Task: estimate the LDA result for Sc2Y2AlN5 (C2/m).
Answer: calculated band gap 0.20 eV

Q: What does SevenNet-l3i5 (machine-learned potential) give for Mg2SnSiN4 (C2) (+2.4% biaxial strain in the (001) plane)?
A: The energy relative to the unstrained cell is 11.18 meV/atom and the mean in-plane stress, positive in tension is 5.849 GPa.

Q: What does LDA (VWN) give for Heusler Co2MnTi (Fm-3m)?
A: The net moment is 1.23 μB per atom.

Q: What does r2SCAN give for Mo2NiAl (Fm-3m) (6 GPa)?
A: The calculated band gap is 0.00 eV.

Task: estimate the PBE result for PbTaCSn (P3m1) (with the lattice vectors of GeTaCSn).
Answer: density of states within about 0.2 eV of the Fermi level 0.564 states/eV per atom

Task: estimate the PBEsol result for YGaAl2N4 (P-42m) (on the lattice of InGaAl2N4) (remark: without LO-TO splitting).
Answer: top optical phonon 724 cm⁻¹

Task: estimate the PBEsol result for HfCrN2 (P-3m1).
Answer: density of states within about 0.2 eV of the Fermi level 0.344 states/eV per atom, mean Fermi velocity 3.439 10⁵ m/s, spin polarisation near the Fermi level 30.86 % and largest spin moment on one atom 2.181 μB

In experiments on RuSb2 (Pnnm), the density is 9.063 g/cm³ (loellingite, 298 K) and a = 5.951, b = 6.674, c = 3.179 Å (diffraction, on the paper's own axes).
Q: What does PBE give for marcasite-type ruthenium diantimonide (Pnnm)?
A: The density is 8.717 g/cm³, the mean distance to the nearest neighbour is 2.653 Å, the lattice constant a is 6.025 Å, the lattice constant b is 6.751 Å, the lattice constant c is 3.227 Å and the mean distance from the Sb site to its 4 nearest neighbours is 2.734 Å.